Calculated properties

Zr5Sn3Si (P63/mcm) by PBEsol, Reuss's bound at 300 K → bulk modulus in the Reuss approximation at 300 K calculated with the PBEsol functional 116.4 GPa
hexagonal SrAl$_{4}$S$_{7}$ (P6$_{3}$, hexagonal) by r2SCAN → average volume per atom 22.7 Å³ per atom
trigonal LiLa$_{6}$Al$_{3}$Se$_{14}$ (P3, trigonal) by HSE06 → calculated electronic band gap 2.81 eV
YNaRb2Sb2 (P-4m2), temperature: 300 by PET-MAD, anharmonic (SCPH), on a structure that the potential relaxed and DFT didn't → lowest static mode wavenumber in the superlattice at 300 K from SCPH using a machine-learned force field 22 cm⁻¹, lowest static phonon frequency among unit-cell-doubling modes at 300 K from SCPH using a machine-learning interatomic potential 22 cm⁻¹, static SCPH frequency of the lowest zone-center optical mode (when polar) at 300 K using an MLIP 54 cm⁻¹, σ^A(300 K) from SCPH using an ML potential 0.22, vibrational free energy F$_{vib}$ at T = 300 K (SCPH, ML potential) -62.5 meV atom⁻¹, minimum T with no imaginary phonon modes (SCPH + MLIP) 0.0 K
tetragonal Li$_{2}$CN$_{2}$ (I4/mmm, tetragonal) by r2SCAN → highest Γ-point phonon frequency without LO–TO splitting 2057 cm⁻¹, Raman shift of the strongest line from 120 to 400 cm⁻¹ 290 cm⁻¹, differential Raman cross-section per unit volume of the most intense peak between 120 and 400 cm⁻¹ 90.7 10⁻⁹ per cm and steradian, total Raman efficiency S$_{tot}$ in the 120–400 cm⁻¹ window without LO lines 91.9 10⁻⁹ per cm and steradian, area of the most intense Raman band in the 120–400 cm⁻¹ range as a percentage of the full-spectrum area 42 %; vs measured: highest zone-centre phonon 2035 cm⁻¹ (powder, diffuse-reflectance FTIR)
monoclinic Zn$_{3}$Be$_{2}$Te$_{5}$ (C2, monoclinic) by HSE06 → average volume per atom 26.1 Å³ per atom
orthorhombic KAuSe (Cmme, orthorhombic) by r²SCAN+rVV10 → minimum optical phonon frequency at q = 0 53 cm⁻¹, highest Γ-point phonon frequency including LO–TO splitting 261 cm⁻¹
cubic MoSBr (F$\bar{4}$3m, cubic) by HSE06 → calculated electronic band gap 1.80 eV
monoclinic Ba$_{5}$Hf$_{5}$Ge$_{2}$S$_{19}$ (P2$_{1}$, monoclinic) by r²SCAN+rVV10 → calculated lowest direct bandgap 1.57 eV
Nb5W (Cmmm) by linear response in PBEsol → total EPC strength 0.90
monoclinic HgHCO$_{3}$ (P2$_{1}$/c, monoclinic) by HSE06+D3 → net spin moment 0.00 μB/atom
hexagonal BaSrCu$_{4}$ (P6/mmm, hexagonal) by r2SCAN → net spin moment 0.00 μB/atom